Computed values

Crystal	Space group	Case	Theory	Remark	Result	observed
ZrNi2Ge (zirconium nickel germanide)	P6_3/mmc	-	GAM	-	ΔEf -0.55 eV atom⁻¹	-
MoSi (molybdenum silicide)	P4/nmm	-	r2SCAN-L	doubtful	average electron speed at the Fermi level 4.090 10⁵ m/s	-
SrPH	R3m	-	WC	-	ΔEf -0.78 eV atom⁻¹	-
In5GaAlAsSb6	Cm	-	r²SCAN	-	ΔEf -0.25 eV atom⁻¹	-
CaSnTe2	P4/mmm	-1.5% biaxial strain in the (001) plane	r²SCAN	-	V/N 31.7 Å³ per atom	-
Gd-Ru compound GdRu2	Fd-3m	-	HSE06	not the ground state	magnetic moment per atom 0.07 μ_B/atom	GdRu2 (C14, P63/mmc): saturation moment per atom = 2.12 μB
LaZn3Ge (lanthanum zinc germanide)	I4mm	-	r²SCAN	-	DOS near EF (about ±0.2 eV) 0.236 states/eV per atom	-
Mo-Pt-Ni compound MoPtNi2	I-4m2	-	r2SCAN+rVV10	-	DOS near EF (about ±0.2 eV) 0.742 states/eV per atom; average electron speed at the Fermi level 3.220 10⁵ m/s	-
Rb2CdF2Cl2	I4/mmm	-	PET-MAD-S 1.6+D3(BJ) (machine-learned potential)	-	ΔEf -2.44 eV atom⁻¹	-
Li3VO4 (lithium vanadium oxide)	P-43m	-	PBEsol	-	calculated min. direct gap 3.836 eV	Li3VO4 (Pmn21): optical gap = 3.87 eV (single crystal, UV-visible transmission edge)
perovskite CsCaCl3	-	-	PBEsol	-	ΔEf -2.36 eV atom⁻¹	-
CuHg2AlSe3S	Cm	-	r²SCAN	-	maximum phonon frequency at Γ (simulation cell) 392.3 1/cm; mixing enthalpy with respect to I-42m CuHg2AlS4 and I-42m CuHg2AlSe4 2.408 meV/atom	-
HfSe2 (hafnium selenide)	R-3m	+3% biaxial strain in the (0001) plane, other dimensions held	rev-vdW-DF2	doubtful: two programs disagree under rev-vdW-DF2	calculated energy gap 0.68 eV	HfSe2 (P-3m1): band gap = 1.13 eV (n-type)
Ag3BiTe4 (silver bismuth telluride)	I-42m	-	PBEsol	without LO-TO splitting	maximum zone-center phonon frequency (no LO-TO splitting) 148 1/cm	-
RuIrGe2 (ruthenium iridium germanide)	Pmc2_1	-	LDA	-	calculated energy gap 0.00 eV	-
TiRuFeGe (titanium ruthenium iron germanide)	F-43m	+1.5% uniaxial strain along [001]	PET-OMat-S (machine-learned potential)	-	lowest q = 0 optical phonon frequency ν_opt (minus sign if imaginary) 208.4 1/cm	-
Ag2SiS3	Cc	-	MS0	-	CBM effective mass 0.23 m0	-
K3ClI2	P-3m1	-	PBEsol	-	CBM effective mass 0.36 m0	-
ordered Cd0.4Zn0.6O	R3m	-	r²SCAN	-	mass density 6.186 g cm⁻³; mean nearest-neighbor separation 2.018 Å; cell length a 3.335 Å; unit-cell parameter c 41.89 Å; mean distance between the oxygen site and the 4 closest atoms 2.065 Å	-
Ca2Pd3Si	R-3m	-	r²SCAN	-	cell length a 5.601 Å; unit-cell parameter c 12.04 Å; mass density 6.511 g cm⁻³; mean nearest-neighbor separation 2.701 Å; minimum first-shell distance around Ca 2.948 Å; distance from calcium to the furthest atom in its first coordination sphere 3.361 Å	-
H4NF	P-43m	+4.5% shear strain between [110] and [001]	LDA	-	lowest q = 0 optical phonon frequency ν_opt (minus sign if imaginary) 263.2 1/cm	-
Ti3Nb3Si4 (titanium niobium silicide)	Amm2	-	GAM	-	DOS near EF (about ±0.2 eV) 0.358 states/eV per atom	-
Ba2InO3Br	P4/nmm	-2% biaxial strain in the (001) plane	SOGGA11-X	-	calculated energy gap 5.39 eV	-
TaTe4 (tantalum telluride)	P4/mcc	-	PBEsol	without LO-TO splitting	maximum zone-center phonon frequency (no LO-TO splitting) 182 1/cm	-
Ta-Co-Al compound Ta2CoAl3	R-3m	+1% uniaxial strain along [11-20]	r2SCAN+rVV10	-	V/N 14.5 Å³ per atom	-
AlWCN	P3m1	-	PBEsol	-	V/N 11.7 Å³ per atom	-
Mg3Zn3S2Se2Te2	C2	-	MACE-MPA-0 (machine-learned potential)	-	aggregate shear-wave velocity VS 2.215 km s⁻¹; ΘD (elastic) 248.4 K	-
LiTaTe2 (lithium tantalum telluride)	P6_3/mmc	-	MS-B86bl	-	directional harmonic mean hole mass ⟨1/mh*⟩⁻¹ 0.935 m0	-
Ba4As (barium arsenide)	Pm-3m	-	LAK	-	V/N 58.3 Å³ per atom	-
B19 MoPt	-	+1% uniaxial strain along [001], other dimensions held	r²SCAN	-	mean nearest-neighbor separation 2.729 Å; minimum first-shell distance around Mo 2.729 Å; distance from molybdenum to the furthest atom in its first coordination sphere 2.856 Å	-
SbRh3	Pm-3m	-1.2% biaxial strain in the (001) plane	PBEsol+SOC	-	V/N 14.7 Å³ per atom	-
BaIrF6 (barium iridium fluoride)	R-3m	-	LDA	-	elastic stiffness constant C12 68.74 GPa; elastic stiffness constant C13 63.44 GPa; elastic stiffness constant C33 167.3 GPa; elastic stiffness constant C44 19.89 GPa; ν_VRH 0.359; vL (polycrystal) 4.418 km s⁻¹	-